Computed values

lutetium tantalate (LuTaO4) [#7] / DFT-PBEsol / lowest zone-center optical phonon frequency (negative if imaginary) 94.44 1/cm / average high-frequency dielectric constant 4.912 / zero-frequency electronic refractive index (directional average) 2.216; vs experiment: LuTaO4 (M'-type fergusonite, P2/a, P2/c): electronic permittivity 4.18 (ceramic, 300 K, infrared reflectivity fit)
GeSi5 [C2/m], -2% uniaxial strain along [010] / DFT-HSE06 / calculated minimum direct energy gap 1.226 eV
In4GaAlAs6 [#156], +2.4% biaxial strain parallel to (0001) / DFT-HSE06 / calculated minimum direct energy gap 0.600 eV
GeHfCSn [R3m] / DFT-PBEsol / cell volume per atom 20 A^3/atom
Sc2AlN3 [#139], +1% axial strain in the [110] direction / SevenNet-0+D3(BJ) (machine-learned potential) (remark: without LO-TO splitting) / highest Γ-point phonon frequency 721 1/cm
LiZnN [F-43m] / PW91 (remark: without LO-TO splitting) / highest Γ-point phonon frequency 462 1/cm
Ga2NAs [#156] / DFT-r2SCAN / D(E) averaged from about 0.2 eV below to about 0.2 eV above EF 0.118 states/eV per atom
Ni5Zn4Ga [P4/m], -1.2% uniaxial strain along [001] / DFT-PBE / average transverse strain 0.514 %
arsenopyrite iron arsenic sulfide, -1.5% biaxial strain parallel to (100) / DFT (LDA) (remark: doubtful) / CBM effective mass 2.62 mₑ
MnCo3PbGa3 [R3], -2% biaxial strain in the (0001) plane / DFT-PBEsol / cell volume per atom 14 A^3/atom
LiMg2Mn3O8 [#160], -1.2% biaxial strain parallel to (0001) / DFT-PBEsol / D(E) averaged from about 0.4 eV below to about 0.4 eV above EF 0.204 states/eV per atom / largest atomic spin magnetic moment 2.481 Bohr magnetons / total energy per atom referenced to zero strain 3.164 meV per atom / average in-plane normal stress (+ tensile, − compressive) -4.044 GPa
CdZnGa4O8 [#216] / DFT (LDA) / CBM effective mass 0.21 mₑ